DFT results

| formula | space group | system | theory | remark | result | experimental value |
|---|---|---|---|---|---|---|
| In4Ga4P5As3 | Cm | -0.8% uniaxial strain along [010] | HSE | - | calculated E_g^dir 1.099 eV | - |
| Ta2IrCo5 | Amm2 | ε_biax = -1.2% in the (010) plane | GGA-PBE | - | calculated band gap 0.00 eV | - |
| Hf2ZrSiO8 | Amm2 | - | TPSS | doubtful: it includes the strain energy of another functional's geometry | formation enthalpy -3.15 eV/atom | - |
| ordered Ge0.5Si4.5C2 | Cm | - | r²SCAN | - | length of lattice vector a 15.03 Å; unit-cell edge length b 3.394 Å; lattice constant c 8.458 Å; crystallographic density D_x 3.120 g cm⁻³; average nearest-neighbor distance ⟨d_NN⟩ 1.960 Å; lattice angle β of the conventional cell 112.9 deg | - |
| Hf2ZrNbO8 | P-4m2 | ε_biax = -1% in the (110) plane | GGA-PBEsol | - | volume per atom 10.6 Å3/atom | - |
| ordered Mg0.5Zn0.5O | P-6m2 | - | GGA-PBEsol | - | length of lattice vector a 3.475 Å; lattice constant c 4.281 Å; crystallographic density D_x 4.513 g cm⁻³; average nearest-neighbor distance ⟨d_NN⟩ 2.006 Å; minimum first-shell distance around Zn 2.006 Å; longest center-to-vertex distance in the Zn coordination polyhedron 2.141 Å | - |
| TiVFe2 | P4/mmm | [001] axis strained uniaxially by +2.4% | GGA-PBEsol | - | volume per atom 12.0 Å3/atom | - |
| WIrO4 | Pmmm | +1% uniaxial strain along [100] | MACE-MPA-0 (machine-learned potential) | doubtful: it relaxed to a cell whose proportions differ from the given one's by over 8% | E(ε) − E(0) 1.071 meV atom⁻¹; uniaxial stress σ (positive in tension) 2.961 GPa | - |
| HfTaN2 | P4/nmm | - | r²SCAN | - | volume per atom 11.1 Å3/atom | - |
| LuInTa2O8 | P2 | +3% biaxial strain in the (001) plane | DFT-LDA | - | E(ε) − E(0) 18.36 meV atom⁻¹; average in-plane normal stress (+ tensile, − compressive) 7.973 GPa | - |
| Li2PbSn | P4/mmm | [110] axis strained uniaxially by +1.5% | vdW-DF-cx | doubtful | E(ε) − E(0) 0.691 meV atom⁻¹ | - |
| MgCd2HgTe4 | Pm | [010] axis strained uniaxially by -1.5% | GGA-PBEsol | - | orientationally averaged effective hole mass (harmonic average) 0.149 m0; E(ε) − E(0) 1.000 meV atom⁻¹; uniaxial stress σ (positive in tension) -0.594 GPa | - |
| wurtzite boron phosphide | - | - | GGA-PBEsol | - | volume per atom 11.5 Å3/atom | BP (F-43m): volume = 11.77 Å³/atom (diffraction) |
| SnGe2S3 | P3m1 | - | GGA-PBE | - | lowest optical-branch frequency at the BZ center (negative for an imaginary mode) 53.91 cm-1 | - |
| half-Heusler LuNiBi | - | lattice parameters set to MgNiBi values | PW91 | - | maximum site-projected spin moment 0.000 μ_B | - |
| cubic lithium bismuthide | Fm-3m | ε_biax = +2.4% in the (001) plane | PBE0@PBE | - | calculated E_g^dir 2.202 eV | - |
| phosphorus (P) | - | ultrathin sheet, biaxial in-plane strain ε = +0.8% | GGA-PBE | - | valence band maximum below the vacuum level 5.06 eV | - |
| YGa3 | Pm-3m | lattice parameters set to YAl3 values | DFT-LDA | - | electronic DOS in a window of about ±0.2 eV centered on the Fermi energy 0.428 states/eV per atom; shear modulus (VRH average) 44.40 GPa; VRH-averaged elastic modulus E 112.1 GPa; C11 138.7 GPa; C12 48.63 GPa; C44 44.00 GPa | - |
| CsRbMg2I6 | P-6m2 | - | PET-MAD-S 1.6+D3(BJ) (machine-learned potential) | - | C44 4.27 GPa; polycrystalline Poisson's ratio ν (Hill average) 0.287; longitudinal sound velocity v_l (polycrystalline) 2.537 km s⁻¹; polycrystalline shear wave velocity 1.386 km s⁻¹; Θ_D (elastic) 135.2 K | - |
| chalcopyrite cadmium tin arsenide | - | - | revPBE | - | C44 28.62 GPa; polycrystalline Poisson's ratio ν (Hill average) 0.294; longitudinal sound velocity v_l (polycrystalline) 3.805 km s⁻¹; polycrystalline shear wave velocity 2.057 km s⁻¹; Θ_D (elastic) 218.3 K | transverse speed of sound = 2.06 km/s, Debye temperature = 228 K (chalcopyrite, ceramic, calorimetric, heat capacity) |
| PbZnSTe | P4/mmm | pressurized to 0.5 GPa | PET-MAD-S 1.6 (machine-learned potential) | - | volume per atom 25.7 Å3/atom | - |
| ordered Ge0.375Si0.625 | R3m | lattice parameters set to Sn3Si5 values | GGA-PBE | - | average nearest-neighbor distance ⟨d_NN⟩ 2.532 Å; avg. NN distance at the Ge site (4 neighbors) 2.589 Å | - |
| PtPdSi2 | Pmn2_1 | [100] axis strained uniaxially by -1.2% | revPBE | - | calculated band gap 0.00 eV | - |
| CaF2-type nickel disilicide | - | [001] axis strained uniaxially by +3% | GFN1-xTB (tight binding) | - | volume per atom 15.0 Å3/atom | unstrained NiSi2 (Fm-3m): volume = 13.17 Å³/atom (diffraction) |